Calculated properties

crystal	symmetry	functional	remark	E_form [eV atom⁻¹]	observed
CuAgMnSbS4	I-4, no. 82	HSE06 hybrid DFT	-	-0.41	-
CaNbSbO6	Cm, no. 8	MS1	doubtful: it includes the strain energy of another functional's geometry	-2.43	-
TiNbSiC	P-3m1, no. 164	r2SCAN+rVV10	-	-0.76	-
SrTiO3	R-3, no. 148	MS-B86bl	-	-2.98	SrTiO3 (Pm-3m): formation enthalpy -3.463 eV/atom (298 K, Kubaschewski's thermochemical tables)
Ca3PbF8	Pm-3m, no. 221	r2SCAN meta-GGA	-	-3.80	-
CaMg3Rh4N4	I4/mmm, no. 139	r2SCAN meta-GGA	-	-0.43	-
Sn2CAs4	Aea2, no. 41	HSE06 hybrid DFT	doubtful: it includes the strain energy of another functional's geometry	0.46	-
ScNb2Zn	P4/mmm, no. 123	r2SCAN meta-GGA	-	0.00	-
InGa2BP3Sb	Amm2, no. 38	AM05	-	-0.13	-
InAl2B2As5	R3m, no. 160	MACE-MPA-0 (machine-learned potential)	-	0.05	-
ilmenite-type CoMnO3	-	DFT (PBEsol)	-	-1.42	-
YGaSi2O7	C2, no. 5	SCAN	doubtful: it includes the strain energy of another functional's geometry	-3.08	-
Zr3NiAuCuAl3	P-6, no. 174	HSE06 hybrid DFT	doubtful: it includes the strain energy of another functional's geometry	-0.64	-
CaZn3S2Se2	R3m, no. 160	MACE-MPA-0+D3(BJ) (machine-learned potential)	-	-0.96	-
Cu2ZnSnSeTe3	Cm, no. 8	r2SCAN+SOC	doubtful: it includes the strain energy of another functional's geometry	-0.31	-
CuBiW2O8	P1	rVV10	doubtful: it includes the strain energy of another functional's geometry	-1.91	-
Ti3In2	R-3m, no. 166	DFT-LDA	-	-0.15	-
TaNb5AsBi5	Imm2, no. 44	HSE06 hybrid DFT	doubtful: it includes the strain energy of another functional's geometry	0.10	-
RbS3Br	R3m	DFT (PBEsol)	-	-0.37	-
Sb4O7	P-1, no. 2	HSE06 hybrid DFT	-	-1.27	-
YAsV2O8	I-4m2, no. 119	HSE06 hybrid DFT	-	-2.36	-
ordered SnS0.5Se0.5Te	Pm, no. 6	BEEF-vdW	-	-0.18	-
CaPdRuSiGe	C2221, no. 20	rMS-RPBEl	-	-0.69	-
ordered Hf0.5Zr0.5TiP	I4mm, no. 107	HSE06 hybrid DFT	-	-1.28	-